We ran PET-OMAD-S (machine-learned potential) on Ru₄GeSi₃ (R3) and found that its volume is 13.2 Å³/atom.
When NbMo (Cmmm) is calculated with PBE, the volume is 16.7 Å³/atom.
When fluorite-type NiSi₂ is calculated with PBEsol, the volume is 13.1 Å³/atom. Experimentally, it has a volume of 13.17 Å³/atom (diffraction).
When Zr₃N (P6₃22) is calculated with PBEsol, the volume is 17.8 Å³/atom.
When Pb₂ZrTiO₆ (Pmm2) is calculated with PBE, the volume is 14.4 Å³/atom.
When Cr2Te3 (R-3) (+0.5% biaxial strain in the (11-20) plane) is calculated with MACE-MPA-0 (machine-learned potential), the volume is 25.9 Å³/atom. In experiments on unstrained Cr2Te3 (P-31c), the volume is 24.27 Å³/atom (diffraction).
We ran PBEsol on SrPbHf2O6 (Fm-3m) and found that its volume is 13.8 Å³/atom.
When ZrGeTe₄ (Cmc2₁) is calculated with r²SCAN+rVV10, the volume is 30.0 Å³/atom. When ZrGeTe4 (Cmc21) is measured, the volume is 29.04 Å³/atom (150 K, diffraction).
When ScAg₂ (I4/mmm) is calculated with PBEsol, the volume is 18.0 Å³/atom.
We ran Tersoff (force field) on β-quartz SiO₂ (+3% uniaxial strain along [0001]) and found that its volume is 14.3 Å³/atom. When unstrained SiO2 (P6222) is measured, the volume is 13.23 Å³/atom (diffraction).
When Ni₈SiGe₇ (Pm) (+1.6% biaxial strain in the (001) plane) is calculated with PBEsol, the volume is 13.1 Å³/atom.
We ran rev-vdW-DF2 on ZrMoSe₃Te (P3m1) (-0.8% biaxial strain in the (0001) plane) and found that its volume is 23.3 Å³/atom.